orthorhombic KCaMnO₄ (Cmcm, no. 63) / r²SCAN+U / computed direct band gap 2.12 eV
arsenopyrite-type RuSbTe (P21/c) / HSE06 / computed direct band gap 1.57 eV [observed: band gap 0.5 eV (thermal gap, from data above 500 K, resistivity vs temperature)]
monoclinic HgAu₂Se₂ (C2/m, no. 12) / r²SCAN+rVV10 / computed direct band gap 1.85 eV
LaBiOS2 (P4/nmm) / r²SCANh / computed direct band gap 1.40 eV / volumetric mass density 6.18 g/cc / decomposition energy (negative if stable) -5 meV/atom [observed: band gap 1.0 eV (tetragonal layered, CeOBiS2 type, powder, diffuse reflectance)]
tetragonal Cs₂HgF₄ (I4/mmm, no. 139) / r²SCAN / computed direct band gap 3.99 eV
orthorhombic TlSrI₃ (Cmcm, no. 63) / HSE06 / computed direct band gap 4.28 eV
orthorhombic NaCaBi (Pnma, no. 62) / HSE06 / computed direct band gap 0.88 eV / computed E_g^SOC 0.37 eV
orthorhombic NiRhF₇ (C222₁, no. 20) / r²SCAN+U / computed direct band gap 0.14 eV
orthorhombic zinc tin nitride (ZnSnN₂) (Pmc2₁, no. 26) / HSE06 / computed direct band gap 1.29 eV
monoclinic RbBaNiO₃ (P2₁/m, no. 11) / HSE06 / computed direct band gap 3.24 eV / volumetric mass density 4.84 g/cc
double perovskite Ca₂FeWO₆ / r²SCAN+U / computed direct band gap 1.87 eV
monoclinic BaPbLaFeO₆ (Pc, no. 7) / r²SCAN+U / computed direct band gap 1.89 eV
hexagonal ZnMoN₂ (P6₃mc, no. 186) / HSE06 / computed direct band gap 2.12 eV
KRe2N5 (P31m), no spin / r²SCAN+rVV10 / computed direct band gap 2.60 eV
MnSn(BO3)2 (R-3) / PBE+U / computed direct band gap 2.76 eV
Rb3BeCl5 (Fm-3m) / HSE06 / computed direct band gap 5.92 eV
cubic perovskite AgMgF₃ / HSE06 / computed direct band gap 4.93 eV
triclinic P₄S₁₃ (P1, no. 1) / r²SCAN+D4 / computed direct band gap 1.75 eV
orthorhombic SrB₂C₄ (Amm2, no. 38) / HSE06 / computed direct band gap 0.25 eV
orthorhombic zirconium(II) chloride (ZrCl₂) (Pnma, no. 62) / HSE06 / computed direct band gap 1.02 eV
rhombohedral lanthanum orthoborate (LaBO₃) (R3̄c, no. 167) / HSE06 / computed direct band gap 6.31 eV
HgBr2 (C2/m) / r²SCAN+rVV10 / computed direct band gap 2.65 eV [observed: HgBr2 (Cmc21): band gap 3.6 eV (diffuse reflectance)]
hexagonal LiDyS₂ (P6₃mc, no. 186) / vdW-DF3-opt2 (remark: 4f levels left out) / computed direct band gap 2.57 eV
rhombohedral RbBaCuC₄ (R3m, no. 160) / HSE06 / computed direct band gap 4.28 eV / volumetric mass density 3.07 g/cc / decomposition energy (negative if stable) 368 meV/atom
rhombohedral ZnInGaS₄ (R3m, no. 160) / HSE06 / computed direct band gap 0.79 eV
Zn(OH)2 (P21) / r²SCAN+rVV10 / computed direct band gap 2.90 eV
Rb2Se (Pnma) / HSE06 / computed direct band gap 2.74 eV
cubic Hf₂TiN₄ (Fd3̄m, no. 227) / HSE06 / computed direct band gap 1.75 eV
tetragonal Zn₂BPN₄ (I4̄, no. 82) / HSE06 / computed direct band gap 4.84 eV
trigonal SiONH (P3₂, no. 145) / HSE06 / computed direct band gap 6.81 eV / volumetric mass density 2.33 g/cc / decomposition energy (negative if stable) 20 meV/atom
tetragonal K₉V₂P₄F₅ (I4mm, no. 107) / r²SCAN / computed direct band gap 0.07 eV
cubic Rb₂Pb₂Se₃ (I2₁3, no. 199) / HSE06 / computed direct band gap 2.07 eV